Cs2MnF6 (Fm-3m): theory against experiment

Lattice constant a. Calculations give 8.882 Å with DFT-PBEsol. Measurements give 8.92 Å (K2PtCl6 type) and 8.972 Å (powder, experimental value quoted from Hoppe and Hofmann).

Highest zone-center phonon (calculated without LO-TO splitting). Calculations give 614 cm⁻¹ with r2SCAN+U. Experiment gives 619 cm⁻¹ (powder, infrared absorption in Nujol mull).

Density. Calculations give 4.22 g/cm³ with r2SCAN+rVV10, 4.04 g/cm³ with DFT-r2SCAN, 4.121 g/cm³ with DFT-PBEsol, 3.75 g/cm³ with DFT-PBE, 4.03 g/cm³ with r2SCAN+U and 4.21 g/cm³ with r2SCAN+U+rVV10. In the lab it is 4.068 g/cm³ (K2PtCl6 type, X-ray density).